DFT results

r2SCAN+U run on ScUF8 (No. 81) finished: theoretical density = 6.20 g/cm³, E_hull (compound itself excluded from the hull) = 64 meV/atom
a test of r2SCAN+U+rVV10's magnetic order (no splitting calculated) run on TiVBr6 (No. 5) finished: average altermagnetic spin splitting (HSE06) = 0.000 eV
DFT-PBE run on KCu2VSe4 (No. 40) finished: theoretical density = 4.30 g/cm³, E_hull (compound itself excluded from the hull) = -4 meV/atom, cohesive energy per atom = 3.68 eV/atom
DFT-r2SCAN run on barium carbonate (BaCO3) (No. 92) finished: formation energy = -2.41 eV/atom [observed: BaCO3 (Pnma): formation enthalpy -1216 kJ/mol (298 K)]
r2SCAN+rVV10 run on zirconium molybdate (ZrMo2O8) (No. 164) finished: formation energy = -2.53 eV/atom
r2SCAN+U run on Rb3Mn2Br7 (I4/mmm) finished: volume = 33.2 Å^3/atom
r2SCAN+rVV10 run on BiSbPoS2 (No. 14) finished: computed band gap = 1.03 eV
BEEF-vdW run on Mg3Sb2 (P-4m2) finished: volume = 30.3 Å^3/atom [observed: Mg3Sb2 (P-3m1): volume 26.18 Å³/atom (diffraction)]
a fit to the RPA's screening (on r2SCAN's bands) run on NaCaY2F9 (No. 173) finished: screening parameter = 1.48 Å⁻¹
DFT-r2SCAN run on BaSrPtH6 (Aea2) finished: theoretical density = 5.94 g/cm³, E_hull (compound itself excluded from the hull) = 7 meV/atom, cohesive energy per atom = 3.28 eV/atom
DFT-HSE06 run on beryllium fluoride (BeF2) (No. 15) finished: computed band gap = 10.94 eV
r2SCAN+rVV10 run on NaRu4P4 (Cmmm) finished: volume = 16.2 Å^3/atom
r2SCAN+D4 run on mercuric bromide (HgBr2) (No. 62) finished: total magnetic moment per atom = 0.00 Bohr magnetons per atom
DFT-r2SCAN run on chalcopyrite-type silver iron sulfide finished: highest magnetic moment on any atom = 3.39 μB, net magnetization = 0.00 T, lowest energy among non-FM spin configurations, referenced to FM = -484 meV per magnetic atom
DFT-HSE06 run on BiScO2Cl2 (No. 99) finished: computed band gap = 4.09 eV
DFT-r2SCAN run on MgV2Ni3Sb3 (No. 44) finished: highest magnetic moment on any atom = 1.88 μB, net magnetization = 0.00 T, magnitude of the spin polarization at the Fermi level = 0.0 %, lowest energy among non-FM spin configurations, referenced to FM = -8 meV per magnetic atom
r2SCAN+U run on MgMn3Fe8O16 (P-4m2) finished: computed band gap = 1.18 eV
DFT-r2SCAN run on LiTaO2F2 (Cmmm) finished: volume = 11.2 Å^3/atom
r2SCAN+rVV10 run on USb2O6 (No. 12) finished: theoretical density = 7.26 g/cm³, E_hull (compound itself excluded from the hull) = 7 meV/atom, cohesive energy per atom = 5.47 eV/atom
DFT-PBE run on BaMg2Ag2 (No. 139) finished: computed band gap = 0.00 eV
DFT-r2SCAN run on CrB-type ZrPd finished: shear modulus = 37 GPa, modulus of elasticity = 101 GPa
r2SCANh run on chalcopyrite zinc silicon nitride finished: total magnetic moment per atom = 0.00 Bohr magnetons per atom
DFT-PBEsol run on Ta4Ru3B3 (No. 186) finished: volume = 12.8 Å^3/atom
r2SCAN+rVV10 run on SmSbTe (P4/nmm) finished: theoretical density = 7.67 g/cm³, E_hull (compound itself excluded from the hull) = -110 meV/atom, N(EF) = 0.19 per eV per atom